DFT results

Task: estimate the rev-vdW-DF2 result for 3R-CaGe2 (R-3m).
Answer: volume 23.9 Å3/atom

Q: What does r2SCAN+rVV10 give for MgK4Cl6 (Im-3m, No. 229)?
A: The volume is 30.8 Å3/atom.

Task: estimate the HSE06 hybrid DFT result for Cu2CdSiSe2S2 (Pmn21).
Answer: volume 21.1 Å3/atom

Task: estimate the r2SCAN+rVV10 result for In6Se7 (P21/m, No. 11).
Answer: volume 25.7 Å3/atom
In experiments on In6Se7 (P21), the volume is 25.55 Å³/atom (diffraction).

Q: What does r2SCAN meta-GGA give for full-Heusler SnNiRh2?
A: The volume is 14.5 Å3/atom.
As measured, it has a volume of 14.44 Å³/atom (diffraction).

Q: What does r2SCAN+rVV10 give for Sn2InCo3 (P6/mmm, No. 191)?
A: The volume is 16.9 Å3/atom.

Q: What does r2SCAN+rVV10 give for InLi5S4 (Pmmn, No. 59)?
A: The volume is 19.0 Å3/atom.

Q: What does r2SCAN meta-GGA give for Au4Ag5Mg (P-1, No. 2)?
A: The volume is 17.4 Å3/atom.

Q: What does HSE06 hybrid DFT give for InBiBa2Se5 (Cmc21, No. 36)?
A: The volume is 31.0 Å3/atom.
As measured, it has a volume of 30.29 Å³/atom (293 K, diffraction).

Task: estimate the r2SCAN meta-GGA result for Ca2Rh3Au (R-3m).
Answer: volume 18.4 Å3/atom

Q: What does r2SCAN+rVV10 give for ZnBa2O3 (C2/c, No. 15)?
A: The volume is 17.1 Å3/atom.
When it is measured, the volume is 17.36 Å³/atom (diffraction).

Q: What does r2SCAN meta-GGA give for In3CdZr5 (P63/mcm, No. 193)?
A: The volume is 22.2 Å3/atom.

Task: estimate the r2SCAN+rVV10 result for SnAgTe2 (P4/mmm, No. 123).
Answer: volume 27.5 Å3/atom

Q: What does r2SCAN meta-GGA give for hollandite-type Ti3AlKO8 (Cm, No. 8)?
A: The volume is 11.3 Å3/atom.

Q: What does r2SCAN meta-GGA give for NaInTiP2O12S (Cc, No. 9)?
A: The volume is 13.2 Å3/atom.

Q: What does r2SCAN+rVV10 give for Bi5Rh3Ca2 (Cmc21, No. 36)?
A: The volume is 23.6 Å3/atom.

Task: estimate the r2SCAN+rVV10 result for HfAgRbTe3 (P21/m, No. 11).
Answer: volume 31.8 Å3/atom
When it is measured, the volume is 31.51 Å³/atom (diffraction).

Task: estimate the r2SCAN meta-GGA result for Ga2Fe6B (Fm-3m, No. 225).
Answer: volume 11.8 Å3/atom

Q: What does r2SCAN meta-GGA give for Nb2Sr3O7 (P42/mnm, No. 136)?
A: The volume is 14.0 Å3/atom.

Task: estimate the rev-vdW-DF2 result for Ga2Ca2Br (P63/mmc, No. 194).
Answer: volume 25.2 Å3/atom

Q: What does r2SCAN meta-GGA give for CuLuO2 (P63/mmc, No. 194)?
A: The volume is 14.5 Å3/atom.

Task: estimate the r2SCAN meta-GGA result for Tb2H4Se (R-3m, No. 166).
Answer: volume 12.7 Å3/atom

Task: estimate the r2SCAN+rVV10 result for CdHg2TeSe2 (Cmc21, No. 36).
Answer: volume 30.7 Å3/atom

Q: What does r2SCAN meta-GGA give for Cu12Ni5Ca2 (R-3m, No. 166)?
A: The volume is 13.1 Å3/atom.